Calculated properties

| Compound | Symmetry | System | Functional | Remark | Result | observed |
|---|---|---|---|---|---|---|
| In4TeSe2S | P3m1, No. 156 | - | PBE+D3(BJ) | - | unit cell dimension a 4.073 Å; lattice parameter c 16.65 Å | - |
| GeSi7 | Pm, No. 6 | point defect B_Si (site 1 of 7), 1 in every 28 substituted | r²SCAN | - | unit cell dimension a 6.324 Å; b 3.801 Å; lattice parameter c 6.609 Å; average distance from the impurity site to the 4 nearest atoms 2.084 Å; volumetric strain based on volume per atom -2.822 % | - |
| NaBiS2 | R-3m, No. 166 | - | GGA-PBE | - | unit cell dimension a 4.070 Å; lattice parameter c 20.46 Å; crystal density 5.025 g/cc; average nearest-neighbour interatomic distance 2.879 Å; mean Na–neighbor distance (6 nearest neighbors) 2.954 Å | - |
| Ti2NbTa2C5 | R3m | W substituting for Ti (site 1 of 2), 25% W | GGA-PBEsol | - | unit cell dimension a 3.110 Å; lattice parameter c 37.98 Å; average distance from the impurity site to the 6 nearest atoms 2.178 Å; volumetric strain based on volume per atom 0.271 % | - |
| In3Al2P2As3 | R3m, No. 160 | - | r²SCAN | - | unit cell dimension a 4.139 Å; lattice parameter c 50.66 Å; crystal density 4.541 g/cc; average nearest-neighbour interatomic distance 2.471 Å; shortest interatomic distance d_min 2.358 Å | - |
| Hf3Cu4Ge2 | P-62m, No. 189 | - | DFT-LDA | - | unit cell dimension a 6.241 Å; lattice parameter c 3.926 Å | - |
| β-GaSe | - | - | PBE+D3(BJ) | - | unit cell dimension a 3.770 Å; lattice parameter c 15.96 Å; crystal density 5.028 g/cc; average nearest-neighbour interatomic distance 2.459 Å; average layer-to-layer distance 7.979 Å | a = 3.755, c = 15.94 Å (hexagonal), density 5.03 g/cm³ (hexagonal) |
| Ba2YNbO6 | Fm-3m, No. 225 | - | GGA-PBEsol | - | unit cell dimension a 8.409 Å; crystal density 6.171 g/cc; average nearest-neighbour interatomic distance 2.208 Å; shortest interatomic distance d_min 1.988 Å | a = 8.436 Å, density 6.11 g/cm³ |
| cubic BaF2 | Fm-3m, No. 225 | point defect Pb_Ba, 1 in every 8 substituted | r²SCAN | - | unit cell dimension a 6.153 Å; average distance from the impurity site to the 8 nearest atoms 2.606 Å; volumetric strain based on volume per atom -1.638 % | - |
| galena (PbS) | - | - | GGA-PBE | - | unit cell dimension a 6.008 Å | a = 5.94 Å (295 K, synchrotron X-ray powder diffraction) |
| Al3In | I4/mmm, No. 139 | point defect Cd_Al (site 2 of 2), 1 in every 24 substituted | GGA-PBEsol | - | unit cell dimension a 4.178 Å; lattice parameter c 8.611 Å; average distance from the impurity site to the 12 nearest atoms 3.017 Å; volumetric strain based on volume per atom 1.068 % | - |
| GeSSe | - | point defect As_Se in a sheet, 1 in every 12 substituted | GGA-PBE | - | unit cell dimension a 3.507 Å; z_max − z_min of the atomic positions 3.191 Å; average distance from the impurity site to the 3 nearest atoms 2.595 Å; per-atom area change ΔA/A0 -1.584 % | - |
| MgPtO2 | R-3m | Al substituting for Pt, 1 in 7 | GGA-PBE | - | unit cell dimension a 3.022 Å; lattice parameter c 18.01 Å; average distance from the impurity site to the 2 nearest atoms 1.738 Å; volumetric strain based on volume per atom 1.738 % | - |
| Na2TiMoO6 | R3 | Bi substituting for Ti, 1 in 4 | GGA-PBEsol | - | unit cell dimension a 5.444 Å; lattice parameter c 13.52 Å; average distance from the impurity site to the 3 nearest atoms 2.161 Å; volumetric strain based on volume per atom 3.291 % | - |
| frohbergite (FeTe2) | - | point defect Co_Fe, dopant: Co, 12.5% | GGA-PBE | doubtful | unit cell dimension a 5.273 Å; b 6.257 Å; lattice parameter c 3.896 Å; average distance from the impurity site to the 6 nearest atoms 2.584 Å; volumetric strain based on volume per atom 0.473 % | - |
| K2TaNbO6 | P4/mmm, No. 123 | - | GGA-PBEsol | - | unit cell dimension a 5.640 Å; lattice parameter c 3.988 Å; crystal density 5.864 g/cc; average nearest-neighbour interatomic distance 2.159 Å; mean K–neighbor distance (12 nearest neighbors) 2.820 Å | - |